First-principles data

Formula & Symmetry & Theory & Remark & top zone-centre optical mode [cm⁻¹] & measured \\
\hline
orthorhombic TiSnO$_3$ & Amm2, orthorhombic & PBEsol & without LO-TO splitting & 621 & TiSnO3 (R-3): highest zone-centre phonon 706 cm⁻¹ (powder, 300 K, Raman) \\